First-principles data

Q: What does r2SCAN give for tetragonal Ni1 O1 (P42/mmc, tetragonal) (+1% strain applied along the [100] axis) (remark: without LO-TO splitting)?
A: The top optical phonon is 705 cm-1.
When unstrained Ni1 O1 (R-3m) is measured, the highest zone-centre phonon is 398.6 cm⁻¹ (295 K, infrared reflectivity).